According to r2SCAN+D3(BJ), TiAs2O6F2 (space group P-3) (remark: without LO-TO splitting) has a top zone-centre optical mode of 965 cm⁻¹.
According to DFT-LDA, Cl6KMgP (space group P312) has an average high-frequency dielectric constant of 3.300, a static refractive index n(0) averaged over directions of 1.817 and a birefringence Δn (ne − no) of -0.185.
According to rVV10, AsCoS4 (space group C2/m) has a cell volume per atom of 19 Å³/atom.
According to DFT-LDA, Br3Mg3P (space group Pm-3m) has a cell volume per atom of 22 Å³/atom.
Measurements on CdS (F-43m) find a volume of 24.81 Å³/atom (diffraction). At the DFT (PBEsol) level, CdS (cadmium(II) sulfide) (space group P63mc) shows a cell volume per atom of 25 Å³/atom.
According to vdW-DF2, VCr3 (space group Fm-3m) has a N(E) within ~0.2 eV of EF of 0.635 states/eV per atom and an average vF of 4.765 10⁵ m/s.
At the r2SCAN meta-GGA level, GeNb2Sb2Si (space group P-4m2) shows a calculated Eg of 0.0 eV.
At the r2SCAN meta-GGA level, Ca3Cu2FeO6 (space group C2/m) shows a mean Cu–neighbor distance (4 nearest neighbors) of 1.963 angstrom and a mean Fe–neighbor distance (4 nearest neighbors) of 1.854 angstrom.
According to DFT-LDA, BiSbSe3 (space group R3m) (at 3 GPa) has a lowest optical phonon frequency at Γ (imaginary shown as negative) of 57.86 cm⁻¹.
According to HSE06 hybrid DFT, GePb3S4 (space group R-3m) (in the unit cell of Pb3SnS4) has a calculated Eg of 0.8 eV.
According to DFT (PBEsol), AlInN4Sc2 (space group Pm) (uniaxial [010] strain of +1%) has a cell volume per atom of 13 Å³/atom.
At the HSE06 hybrid DFT level, GeTiV (space group I4/mmm) (under uniaxial strain of +1% in the [100] direction, other dimensions fixed) shows a calculated Eg of 0.0 eV.
At the DFT (PBEsol) level, Ga3Hf2Zr (space group Cmmm) shows a cell volume per atom of 18 Å³/atom.
At the PET-OMAD-S (machine-learned potential) level, BaCu2O2 (space group I41/amd) shows a modulus of rigidity (Hill average) of 20.07 GPa, an E_VRH of 55.25 GPa, a C11 of 107.2 GPa, a C12 of 41.61 GPa, a C13 of 56.74 GPa and a C33 of 168.5 GPa.
According to WC, CdMgSSe3Zn2 (space group Cm) (remark: doubtful: it includes the strain energy of another functional's geometry) has an energy of mixing ΔE_mix (reference states: MgCdZn2Se4 and MgCdZn2S4, both in space group I-42m) of 3.538 meV/atom.
At the r2SCAN meta-GGA level, BPSi2 (space group I-42d) shows an a of 4.962 angstrom, a lattice parameter c of 9.856 angstrom, a mass per unit volume of 2.681 g/cm3 and a mean nearest-neighbour distance of 2.083 angstrom.